* AgIn$_2$AsTe$_2$ (I$\bar{4}$m2, tetragonal): HSE calculated smallest direct gap 0.51 eV
* AlPO$_4$ (I$\bar{4}$, tetragonal): HSE calculated smallest direct gap 7.79 eV
* monoclinic Cu2GeS3 (Cc): HSE calculated smallest direct gap 1.20 eV; vs lab value: band gap 1.59 eV (exciton photoluminescence)
* Hf$_2$(CN$_2$)N$_2$ (P$\bar{3}$m1, trigonal): HSE calculated smallest direct gap 3.84 eV, mass per unit volume 8.19 g cm⁻³, energy above the convex hull of competing phases -7 meV atom⁻¹